Computed values

## Hf$_{2}$N$_{2}$BrI in Pmm2
DFT (PBEsol) results
computed band gap: 1.78 eV

## NiTiGe$_{4}$ in F222
r2SCAN+rVV10 results
volume: 15.5 Å^3/atom

## Rb2CoF6 in Fm-3m, -3.6% uniaxial strain along [001], other dimensions held
DFT (PBEsol) results
computed band gap: 0.00 eV

## MoP in P63/mmc, -2% biaxial strain in the (0001) plane
DFT (PBEsol) results
volume: 13.8 Å^3/atom
experiment: unstrained MoP (P-6m2): volume = 14.35 Å³/atom (diffraction)

## Pt$_{3}$Fe in P4/mmm
DFT (r2SCAN) results
near-Fermi-level density of states (DOS, window half-width ≈ 0.4 eV): 0.706 states/eV per atom
maximum local spin moment: 3.610 μ_B
orbital magnetic moment of the most magnetic element: 0.039 μ_B
experiment: Pt3Fe (Pm-3m): ordered moment = 3.3 μB (for Fe)

## Re$_{4}$S$_{2}$Se$_{5}$Te in P3m1
rev-vdW-DF2 results
magnetic moment: 0.03 μB per atom

## AlMo$_{3}$C$_{2}$ MAX phase
SOGGA results
volume: 12.2 Å^3/atom

## Cd2GeSe4 in I-42m
DFT (PBEsol) results
volume: 27.5 Å^3/atom

## Nb$_{3}$TiB$_{2}$Sn$_{2}$ in P3m1, on the lattice of Nb3TiC2Sn2
hybrid DFT (HSE06) results
near-Fermi-level density of states (DOS, window half-width ≈ 0.2 eV): 0.371 states/eV per atom

## Nb$_{2}$Ta$_{2}$CN$_{3}$ in Cm, -2% uniaxial strain along [100]
MN12-L results
computed band gap: 0.00 eV

## Al$_{5}$Ru$_{6}$Ta in Cmmm
hybrid DFT (HSE06) results
near-Fermi-level density of states (DOS, window half-width ≈ 0.4 eV): 0.457 states/eV per atom

## Cd$_{5}$Hg$_{2}$S$_{7}$ in I-4m2
Stillinger-Weber (force field) results
frequency of the lowest Γ-point optical mode (negative values denote imaginary frequencies): 42.08 cm⁻¹

## ZrTaBSn in P3m1
DFT (r2SCAN) results
near-Fermi-level density of states (DOS, window half-width ≈ 0.4 eV): 0.384 states/eV per atom

## SnSr$_{2}$H$_{8}$ in C2/m, +2% biaxial strain in the (001) plane, other dimensions held
PET-OMAD-S (machine-learned potential) results
total energy per atom referenced to zero strain: 2.450 meV per atom
average in-plane normal stress (+ tensile, − compressive): 1.307 GPa

## Mn$_{2}$O$_{3}$ in R-3
DFT (PBEsol) results
formation energy from the elements: -1.70 eV/atom
experiment: Mn2O3 (cubic, Ia-3): formation enthalpy = -958 kJ/mol, or -1.99 eV/atom (298 K)

## AgScSe$_{2}$ in P-3m1
DFT (PBEsol) results
volume: 20.8 Å^3/atom

## WTiCN in R3m
SevenNet-0 (machine-learned potential) results
remark: doubtful: it relaxed to a cell whose proportions differ from the given one's by over 8%
formation energy from the elements: -0.73 eV/atom

## Zr7W6O30 in P3
MACE-MPA-0 (machine-learned potential) results
volume: 14.6 Å^3/atom

## ErCsO$_{2}$ in R-3m
DFT (PBEsol) results
calculated density: 7.773 g cm⁻³
avg. NN distance r$_{NN}$: 2.480 angstrom
cell parameter a: 3.487 angstrom
c: 20.22 angstrom
mean distance d$_{avg}$ of the 3 nearest atoms from the O site: 2.297 angstrom

## ordered Zr$_{0.5}$Ti$_{0.5}$Co in Fm-3m
MS2 results
magnetic moment: 0.49 μB per atom

## ZrSrPI in R3m
DFT (LDA) results
avg. Fermi velocity v$_{F}$: 1.606 10⁵ m/s

## O'3-NiNaO$_{2}$, +1.5% biaxial strain in the (001) plane
DFT (LDA) results
volume: 9.4 Å^3/atom
experiment: unstrained NiNaO2 (C2/m): volume = 9.98 Å³/atom (diffraction)

## Ga$_{5}$H$_{9}$ in I4mm
DFT (LDA) results
volume: 14.0 Å^3/atom

## Cr$_{4}$BC in I422, +1.6% biaxial strain in the (001) plane
AM05 results
near-Fermi-level density of states (DOS, window half-width ≈ 0.2 eV): 0.870 states/eV per atom

## PbGe$_{2}$Si$_{5}$ in Pmm2, at 2 GPa
DFT (PBEsol) results
remark: doubtful
optical constant k at λ = 589 nm: 1.206

## InNiPtMg in F-43m, +1% uniaxial strain along [111]
DFT (r2SCAN) results
cell parameter a: 6.311 angstrom
calculated density: 10.38 g cm⁻³
avg. NN distance r$_{NN}$: 2.723 angstrom
minimum first-shell coordination distance d$_{min}$ of Mg: 2.721 angstrom
maximum first-shell bond length around magnesium: 2.767 angstrom
mean transverse normal strain: -0.280 %

## matlockite-type BaFI in P4/nmm
WC results
volume: 27.3 Å^3/atom
experiment: volume = 28.74 Å³/atom (diffraction)

## Fe$_{5}$SbAs$_{3}$ in Imm2
hybrid DFT (HSE06) results
computed band gap: 0.00 eV

## LaCuOSe in P4/nmm
SCAN+rVV10 results
electron effective mass m*: 0.54 m₀

## AuY$_{8}$ in P-62m
DFT (LDA) results
near-Fermi-level density of states (DOS, window half-width ≈ 0.2 eV): 1.178 states/eV per atom

## NiCoAu$_{5}$Fe$_{3}$ in Pm
DFT (r2SCAN) results
magnetic moment: 1.19 μB per atom

## Cu4GeTe5 in R-3m
r2SCAN+rVV10 results
remark: doubtful: it includes the strain energy of another functional's geometry
formation energy from the elements: 0.02 eV/atom